{"formula": "gallium antimonide", "sg": "P2/m, no. 10", "xc": "mBEEF", "volume [Å³ per atom]": 22.6}
{"formula": "Ni4Co2AuIn3", "sg": "Pm, no. 6", "case": "(001)-plane biaxial strain: +1.5%", "xc": "DFT-r2SCAN", "computed Eg [eV]": 0.00}
{"formula": "GdYO4", "sg": "Cm, no. 8", "xc": "DFT-PBEsol", "volume [Å³ per atom]": 12.9}
{"formula": "MgGeO2", "sg": "I4mm, no. 107", "xc": "rev-vdW-DF2", "remark": "without LO-TO splitting", "highest-frequency Γ mode without LO–TO splitting [cm^-1]": 622}
{"formula": "NaBa2Sr2B3N6", "sg": "Fmmm, no. 69", "xc": "SevenNet-l3i5 (machine-learned potential)", "lowest ω_opt(Γ) (< 0 if imaginary) [cm^-1]": 40.97}
{"formula": "PuGe3", "sg": "P4/mmm", "xc": "DFT-r2SCAN", "volume [Å³ per atom]": 19.0}
{"formula": "Sn3Ti3C4Ge2", "sg": "P3m1, no. 156", "case": "under 1 GPa", "xc": "mBEEF", "electronic DOS in a window of about ±0.4 eV centered on the Fermi energy [states/eV per atom]": 0.460}
{"formula": "Li4Zn3", "sg": "P6/mmm, no. 191", "xc": "WC", "formation energy from the elements [eV per atom]": -0.15}
{"formula": "cotunnite-type CaH2", "sg": "Pnma", "xc": "DFT-r2SCAN", "total energy with respect to the rutile-type structure [meV/atom]": -123.3}
{"formula": "GaAl2As3", "sg": "P3m1", "case": "on the lattice of GaAl2P3", "xc": "WC", "direction-averaged hole mass mh (harmonic mean) [mₑ]": 0.216}
{"formula": "Pb2GeI6", "sg": "R-3m", "xc": "rVV10", "volume [Å³ per atom]": 40.5}
{"formula": "Ir3RuO8", "sg": "Immm, no. 71", "case": "uniaxial strain ∥ [100]: +1%", "xc": "PBEsol+DMFT", "computed Eg [eV]": 0.00}
{"formula": "Hg4SSe3", "sg": "C2/m, no. 12", "xc": "DFT-PBEsol", "formation energy from the elements [eV per atom]": -0.09}
{"formula": "MgTi2O4", "sg": "Cmcm, no. 63", "case": "(001)-plane biaxial strain: +3%", "xc": "PET-OMAD-S (machine-learned potential)", "volume [Å³ per atom]": 10.0}
{"formula": "GeSi3C3Sn", "sg": "P3m1, no. 156", "case": "uniaxial strain ∥ [0001]: -3%", "xc": "rMS-RPBEl", "remark": "doubtful", "strain-induced change in total energy [meV/atom]": 12.35}
{"formula": "Ti2Ag5", "sg": "R-3m, no. 166", "case": "under 3 GPa", "xc": "DFT-r2SCAN", "computed Eg [eV]": 0.00}
{"formula": "FeCo5Al4", "sg": "P4/mmm, no. 123", "xc": "PET-OMat-S (machine-learned potential)", "G_VRH [GPa]": 99.34, "Young's modulus (Voigt–Reuss–Hill average) [GPa]": 250.0, "elastic tensor component C11 [GPa]": 256.4, "elastic tensor component C12 [GPa]": 129.8, "elastic tensor component C13 [GPa]": 132.2, "elastic tensor component C33 [GPa]": 251.5}
{"formula": "Cd3Zn3SeTe5", "sg": "P2/m", "xc": "DFT-r2SCAN", "Cd-site bond length averaged over the 6 nearest neighbours [angstrom]": 2.994}
{"formula": "Mn4HgO5", "sg": "I4/m, no. 87", "case": "collinear AFM, moments changing sign from one (001) plane to the next", "xc": "DFT-r2SCAN", "lattice constant a [angstrom]": 7.379, "lattice parameter c [angstrom]": 4.321, "density ρ [g/cm^3]": 7.062, "average nearest-neighbor distance [angstrom]": 2.081}
{"formula": "IrRh2Fe3Pt2", "sg": "Fmmm, no. 69", "xc": "DFT-r2SCAN", "electronic DOS in a window of about ±0.2 eV centered on the Fermi energy [states/eV per atom]": 0.508, "spin polarisation in the vicinity of the Fermi level [%]": 5.55, "highest spin moment of any atom [Bohr magnetons]": 3.225}
{"formula": "C4H4Cl2", "sg": "P-1", "case": "at 4.5 GPa", "xc": "evGW@r2SCAN", "computed Eg [eV]": 4.88}
{"formula": "La2ScAlO6", "sg": "C2/m, no. 12", "xc": "vdW-DF2", "direction-averaged hole mass mh (harmonic mean) [mₑ]": 1.554}
{"formula": "Ti3Co3RuAl", "sg": "C2221, no. 20", "case": "strained +6.75% in shear between [100] and [010]", "xc": "PBEsol+DMFT", "computed Eg [eV]": 0.00}
{"formula": "Ba2SbTaO6", "sg": "R-3, no. 148", "case": "under 6 GPa", "xc": "PET-OMAD-S (machine-learned potential)", "remark": "without LO-TO splitting", "highest-frequency Γ mode without LO–TO splitting [cm^-1]": 770}
{"formula": "ZrSnSe4", "sg": "Imm2, no. 44", "xc": "r2SCAN+rVV10", "formation energy from the elements [eV per atom]": -0.95}
{"formula": "Au3Zn", "sg": "Immm, no. 71", "xc": "DFT-r2SCAN", "electronic DOS in a window of about ±0.2 eV centered on the Fermi energy [states/eV per atom]": 0.254, "mean magnitude of the group velocity on the Fermi surface [10⁵ m/s]": 11.41}
{"formula": "C12H12N2Te2", "sg": "P-1, no. 2", "case": "under 6 GPa", "xc": "HSE06+D3", "volume [Å³ per atom]": 9.0, "expt.": "C12H12N2Te2 (P-1) at ambient pressure: volume = 11.63 Å³/atom (93 K, diffraction)"}
{"formula": "Sn4H6Cl10Ge4", "sg": "P-1, no. 2", "xc": "HSE06+D3", "computed min. direct gap [eV]": 3.671}
{"formula": "AgNaTa2O6", "sg": "Amm2, no. 38", "xc": "DFT-PBEsol", "density ρ [g/cm^3]": 7.926, "average nearest-neighbor distance [angstrom]": 2.134, "lattice constant a [angstrom]": 7.905, "lattice constant b [angstrom]": 5.587, "lattice parameter c [angstrom]": 5.587, "Ag-site bond length averaged over the 12 nearest neighbours [angstrom]": 2.811}
{"formula": "Pb3MoO6", "sg": "C2/m, no. 12", "case": "-3% biaxial (001) strain at constant perpendicular cell length", "xc": "DFT-r2SCAN", "strong optical absorption onset E_onset at 10 μm⁻¹ [eV]": 2.128, "optical reflectance for 589 nm light [%]": 31.31, "RI at 589 nm": 3.477, "k (589 nm)": 0.452, "RI at 193 nm": 2.022, "k (193 nm)": 1.363}
{"formula": "Fe3Co4", "sg": "R3, no. 146", "xc": "DFT-PBEsol", "remark": "doubtful: the average over energy may be far from the value at the Fermi level itself, and can even change the other way", "electronic DOS in a window of about ±0.2 eV centered on the Fermi energy [states/eV per atom]": 1.054}
{"formula": "In2Ga2AsSb3", "sg": "R-3m, no. 166", "case": "uniaxial strain ∥ [0001]: -1.5%", "xc": "AM05", "remark": "doubtful", "electronic DOS in a window of about ±0.2 eV centered on the Fermi energy [states/eV per atom]": 0.595}